Simulation summary

[r2SCAN+U] CoFe3In4O12 in P63/mmc: formation energy per atom = -1.72 eV/atom
[r2SCAN+rVV10] CuAuGeSe3 in P4/nmm: formation energy per atom = -0.10 eV/atom
[DFT-r2SCAN] intermetallic MgCoNi in Imma: formation energy per atom = -0.07 eV/atom
[DFT-r2SCAN] gold ruthenium oxide (AuRuO2) in C2/m: formation energy per atom = -0.83 eV/atom
[DFT-r2SCAN] iron cobalt carbide (Fe3Co3C) in Pbcm: formation energy per atom = 0.14 eV/atom
[DFT-r2SCAN] rock-salt niobium mononitride: formation energy per atom = -1.11 eV/atom [experimental value: NbN (ε, hexagonal, P63/mmc): formation enthalpy -234 kJ/mol]
[r2SCAN+rVV10] In2AsN in P21: formation energy per atom = -0.20 eV/atom
[r2SCAN+rVV10] V2OS3 in C2/m: formation energy per atom = -1.38 eV/atom
[r2SCAN+rVV10] lanthanum tin oxide (La2SnO5) in P63/mmc: formation energy per atom = -2.86 eV/atom
[DFT-r2SCAN] tantalum molybdenum carbide (Ta3Mo3C) in Fd-3m: formation energy per atom = -0.23 eV/atom
[DFT-r2SCAN] intermetallic IrGa in C2/m, spin-restricted: formation energy per atom = -0.44 eV/atom [experimental value: IrGa (Pm-3m): formation enthalpy -86.6 kJ/mol (298 K, direct synthesis calorimetry)]
[DFT-r2SCAN] gallium molybdenum oxide (GaMo3O6) in R3: formation energy per atom = -1.84 eV/atom
[r2SCAN+rVV10] molybdenum sulfide (Mo3S7) in P-1: formation energy per atom = -0.88 eV/atom
[r2SCAN+rVV10] In2GeTe4 in P1: formation energy per atom = -0.30 eV/atom
[r2SCAN+rVV10] As2TeS2 in R-3m: formation energy per atom = 0.05 eV/atom
[r2SCAN+rVV10] Ag2RhSiSe5 in C2/m: formation energy per atom = -0.31 eV/atom
[DFT-r2SCAN] scandium nickel phosphide (ScNi4P2) in P42/mnm: formation energy per atom = -0.86 eV/atom
[DFT-PBEsol] intermetallic Nb8Mn12Be3Zn in P2/m: formation energy per atom = -0.16 eV/atom
[r2SCAN+U+rVV10] FeO(OH)·H2O in P21/c: formation energy per atom = -1.27 eV/atom [experimental value: Fe(OH)3 (phase not stated): formation enthalpy -823 kJ/mol (298 K, crystalline)]
[r2SCAN+rVV10] Rb7InGe8Te12 in R3: formation energy per atom = -0.51 eV/atom
[r2SCAN+rVV10] Ti4CO2 in Pnma: formation energy per atom = -1.98 eV/atom
[DFT-r2SCAN] gold aluminum silicide (Au6AlSi) in Pmc21: formation energy per atom = -0.10 eV/atom
[DFT-r2SCAN] ordered Sn0.5Ge0.25Si0.25 in Cm: formation energy per atom = 0.07 eV/atom
[r2SCAN+U] Cu5FeRh6O13 in P3m1: formation energy per atom = -0.96 eV/atom